Simulation summary

Formula; Symmetry; Case; Theory; Remark; Result; experimental value
FeRbF₆; R-3m, no. 166; -; MS-B86bl; -; "reciprocal of the direction-averaged inverse hole effective mass 6.405 m_e; largest on-site spin moment 2.379 Bohr magnetons"; -
VNaCs₂I₆; P-3m1, no. 164; +4.5% shear strain between [1-100] and [0001]; DFT (r2SCAN); -; "average nearest-neighbor distance ⟨dNN⟩ 3.063 angstrom; shortest Na–neighbor distance in the first coordination shell 3.082 angstrom; distance from Na to its farthest first-shell neighbor 3.117 angstrom"; -
IrGe; C2/m, no. 12; -; hybrid DFT (HSE06); -; formation energy per atom -0.34 eV atom⁻¹; IrGe (Pnma): formation enthalpy = -66.2 kJ/mol, or -0.343 eV per atom (by direct synthesis calorimetry)
Pb₅GaMg₄; P4/mmm, no. 123; -; SevenNet-0 (machine-learned potential); -; lowest optical-branch frequency at the BZ center (negative for an imaginary mode) 15.34 cm^-1; -
GaV₃O₈; Cm, no. 8; no spin; GAM; -; theoretical E_gap 0.00 eV; -
Sn₂CuAg₂Ni; Immm, no. 71; -; TM; -; formation energy per atom -0.02 eV atom⁻¹; -
Y2Mn3FeSi4; P-4m2; +3% shear strain between [001] and [110]; DFT (PBEsol); -; "density of states within about 0.2 eV of the Fermi energy 0.496 states/eV per atom; spin polarization ratio near the Fermi energy -10.16 %; largest on-site spin moment 1.965 Bohr magnetons; strain energy per atom 3.981 meV per atom; shear stress 2.867 GPa"; -
TaCr2Co5; Cmmm; -; DFT (r2SCAN); -; "theoretical density 10.67 g/cc; average nearest-neighbor distance ⟨dNN⟩ 2.414 angstrom; length of lattice vector a 7.128 angstrom; unit cell dimension b 7.235 angstrom; unit-cell edge length c 3.497 angstrom; average distance from the Ta site to its 12 nearest neighbors 2.584 angstrom"; -
RhKCsF₆; P3m1, no. 156; -; DFT (r2SCAN); doubtful; mean atomic volume 16.9 Å^3/atom; -
ZrTe₂ (zirconium ditelluride); P6₃/mmc, no. 194; -; DFT-LDA; doubtful: the average over energy may be far from the value at the Fermi level itself, and can even change the other way; density of states within about 0.2 eV of the Fermi energy 0.424 states/eV per atom; -
CrTe₂ (chromium ditelluride); Pnnm, no. 58; -; DFT (PBEsol); not the ground state; mean atomic volume 23.1 Å^3/atom; -
AgH₄WNO₄; I-4, no. 82; -; r2SCAN+D3(BJ); -; "E_onset (α = 10 μm⁻¹) 4.756 eV; spectral reflectance at 589 nm 8.964 %; n at 589 nm 1.855; extinction coefficient k at 589 nm 0.000; n at 193 nm 2.189; extinction coefficient k at 193 nm 0.704"; -